Q: What does r2SCAN+rVV10 give for Tl3Pb4Bi in Pmna?
A: The incompressibility is 43 GPa.

Q: What does HSE06 give for yttrium orthovanadate in I41/amd (temperature: 300)?
A: The largest eigenvalue of the κl tensor at 300 K (HSE06 + BTE) is 11.41 W/(m·K), the κL,avg (300 K, isotopically pure, BTE, HSE06) is 8.95 W/(m·K), the relative weight of the four-phonon channel in the scattering of phonons that carry heat, from HSE06-based Boltzmann transport at 300 K is 7.2 %, the phonon MFP at 50% of cumulative κL at 300 K from the HSE06 Boltzmann transport equation is 22.0 nm, the aa component of the lattice thermal conductivity tensor at 300 K (phonon Boltzmann equation, DFT-HSE06) is 7.70 W/(m·K) and the HSE06 phonon thermal conductivity in the b direction at 300 K from Boltzmann transport theory is 7.70 W/(m·K).
As measured, it has a thermal conductivity of 8.9 W/(m K) (in the basal plane, 295 K, quasi-one-dimensional flash method).